compound  symmetry  measured  functional  remark  volume [Å³/atom]
hexagonal diamond elemental silicon  P6_3/mmc, No. 194  Si (Fd-3m): volume = 20.02 Å³/atom (300 K, diffraction)  r²SCAN  -  20.1
PtRh3V2  Cmmm, No. 65  -  optPBE-vdW  -  14.1
Ni5Ti  Cmmm, No. 65  -  PBEsol  -  11.0
TaPt  Pmma  -  EAM (force field)  doubtful: it relaxed to a cell whose proportions differ from the given one's by over 8%  16.6
lanthanum orthovanadate (LaVO4)  P4/nbm, No. 125  LaVO4 (P21/c): volume = 13.91 Å³/atom (diffraction)  r2SCAN+rVV10  -  13.2
GaNi2Ti2  P4/mbm, No. 127  -  r2SCAN+rVV10  -  13.5
BiIn2LiSe2  I-4m2, No. 119  -  HSE06  -  30.0
Co5MoCr2  Cmmm, No. 65  -  PBEsol  -  10.9